TaSnS3Te in P3m1 by optB88-vdW → density of states within about 0.2 eV of the Fermi level 0.505 states/eV per atom
cubic ordered Zr0.5Ti0.5O2 in F-43m by GGA-PBE → formation energy -3.11 eV per atom [experiment: ZrTiO4 (alloy, Pbcn): formation enthalpy = -2024 kJ/mol, or -3.497 eV/atom (298 K, oxide-melt solution calorimetry)]